Benchmark for C10H10O4S2 (P-1)

Volume: expt.: 10.29 Å³/atom (296 K, diffraction) | calculated: r²SCAN+D4 10.56 Å³/atom; rVV10 9.816 Å³/atom; HSE06+D3 10.03 Å³/atom; r²SCAN+rVV10 9.6 Å³/atom; r²SCAN+D3(BJ) 9.721 Å³/atom